Computed values

formula  space group  case  theory  mean atomic volume [Å3/atom]  experiment
Re2Se3Te  P-3m1  -  optB86b-vdW  21.2  -
monoclinic In2HfGeO7  Cm  -  PET-OMat-S (machine-learned potential)  14.5  -
monoclinic SnSiO4  P21  uniaxial [100] strain of +2.4%  r2SCAN meta-GGA  14.8  -
cubic silver tantalate (AgTaO3)  Pm-3m  (001) plane strained biaxially by +3%  GGA-PBEsol  13.0  unstrained AgTaO3 (R3c): volume 12.10 Å³/atom (diffraction)
cubic Sr4V3RuO12  Im-3m  -  PBE+U  12.0  -
trigonal Zr2VCN2  P-3m1  -  PET-OMat-S (machine-learned potential)  11.4  -
tetragonal Ti2Ga2SnGe  P4mm  -  SevenNet-l3i5 (machine-learned potential)  18.0  -
B2 CaCd  Pm-3m  -  GGA-PBE  28.4  -